PBE+D3(BJ) predicts that a (010) slab of AgAl$_3$ (No. 12) (4.4 Å film) has an E$_{vac}$ − E$_F$ of 4.34 eV.
PBE predicts that C substituting for N (site 2 of 3) in Al5GaN6 (P31m) (5.56% C) has a total magnetization of the cell of 0.999 μB and a max. atomic spin moment m$_s$ of 0.275 μB.
MACE-MPA-0+D3(BJ) (machine-learned potential) gives Al$_2$AsSb (No. 156) a volume per atom of 25.5 A^3/atom.
PBE predicts that t-hafnium oxide has a volume per atom of 11.3 A^3/atom. Measurements on HfO2 (P21/c) find a volume of 11.53 Å³/atom (diffraction).